Calculated properties

Calculations on C15 MgZn₂ in Fd-3m, #227 with optB86b-vdW yield a volume of 16 Å³/atom. Measurements on MgZn2 (P63/mmc) find a volume of 16.23 Å³/atom (diffraction). Calculations on ScAl₃N₄ in R3m, #160 (biaxial ε_∥ = +0.75%, (0001) plane) with DFT (PBEsol) yield a lowest optical phonon at the zone centre (negative if imaginary) of 97.40 cm⁻¹, a mean electronic relative permittivity of 5.413, a long-wavelength refractive index (mean over directions) of 2.327 and a birefringence (extraordinary less ordinary index) of -0.056. With HSE06 hybrid DFT, we obtain for zinc-blende BeS in F-43m (+1.5% biaxial strain in the (110) plane, other dimensions held) a calculated band gap of 4.1 eV. In the lab, unstrained BeS (F-43m) shows a band gap of 5.5 eV. Calculations on ZrSi2-type HfSi₂ (P = 8 GPa) with HSE06 hybrid DFT yield a lowest optical phonon at the zone centre (negative if imaginary) of 125.5 cm⁻¹. Calculations on TiVMo2N2 in Imm2 with vdW-DF3-opt2 yield a calculated band gap of 0.0 eV. With SG4, we obtain for W₃TiN₄ in Pm, #6 a density of states within about 0.2 eV of the Fermi level of 0.211 states/eV per atom. With r2SCAN meta-GGA, we obtain for NaLaAuSb in F-43m, #216 (in the NaLaAuBi lattice) a mean distance to the nearest neighbour of 3.302 Å and a mean distance from the Sb site to its 8 nearest neighbours of 3.302 Å. With DD-RSH-CAM, we obtain for Mg₃Hf₃Ir₃In₂Ga in Imm2, #44 a calculated band gap of 1.0 eV.